[r2SCAN] Rb2InBiCl6 (R3, #146): mean atomic volume = 35.2 Å³/atom
[PET-OMAD-S (machine-learned potential)] K2Mg2AsP (P4mm, #99), 1 + 1 superlattice: mean atomic volume = 25.4 Å³/atom
[HISS] LuCo2Ge2 (I4/mmm, #139): mean atomic volume = 14.8 Å³/atom
[MS-B86bl] ZnCd2C3N6 (C2/m, #12): mean atomic volume = 12.8 Å³/atom
[PBEsol] Mo6AlGe (Pm-3): mean atomic volume = 14.8 Å³/atom
[HSE06] RhNiAl2 (Cmmm, #65) (remark: doubtful: it relaxed to a cell whose proportions differ from the given one's by over 8%): mean atomic volume = 12.6 Å³/atom
[MACE-MPA-0+D3(BJ) (machine-learned potential)] double perovskite NaLa2TaO6: mean atomic volume = 13.9 Å³/atom
[LDA] Zn4SSe2Te (Pmm2, #25): mean atomic volume = 22.2 Å³/atom
[HISS] NaCl2 (C2/m) (remark: doubtful: it relaxed to a cell whose proportions differ from the given one's by over 8%): mean atomic volume = 27.2 Å³/atom
[HSE06] ordered Hg0.25Zn0.75Te (P-43m, #215): mean atomic volume = 30.5 Å³/atom
[r2SCAN+SOC] W2V2Si3Ge (Pm, #6): mean atomic volume = 14.3 Å³/atom
[r2SCAN+rVV10] V2In (I4/mmm), -1.5% uniaxial strain along [001]: mean atomic volume = 15.6 Å³/atom
[r2SCAN+D3(BJ)] LuAlBr2Cl4 (P1): mean atomic volume = 27.0 Å³/atom
[PBEsol] Pb7Sn3 (C2/m, #12): mean atomic volume = 29.0 Å³/atom
[PET-MAD-S 1.6 (machine-learned potential)] BaPt3P (P4mm, #99): mean atomic volume = 19.4 Å³/atom
[r2SCAN+D3(BJ)-ATM] CsRb2MgBr5 (Immm): mean atomic volume = 36.6 Å³/atom
[PET-OMat-S (machine-learned potential)] Ni5SiP (P4/mmm): mean atomic volume = 11.2 Å³/atom
[EAM (force field)] platinum, -0.5% biaxial strain in the (110) plane: mean atomic volume = 15.0 Å³/atom; vs measured: unstrained Pt (Fm-3m): volume = 15.08 Å³/atom (diffraction)
[r2SCAN] Ca3Ag2Al (P4/mmm, #123): mean atomic volume = 25.3 Å³/atom
[r2SCAN] LaMgAg2In2 (P-3m1, #164): mean atomic volume = 23.9 Å³/atom
[PBEsol] Mg2LaS3 (P-3m1, #164): mean atomic volume = 19.7 Å³/atom
[PET-OMat-S (machine-learned potential)] In4Al3As2Sb5 (R3m, #160): mean atomic volume = 31.8 Å³/atom
[GAM] YRh2NiB (P4/mmm, #123): mean atomic volume = 14.0 Å³/atom
[HSE12] HfNbBN (R3m, #160): mean atomic volume = 11.9 Å³/atom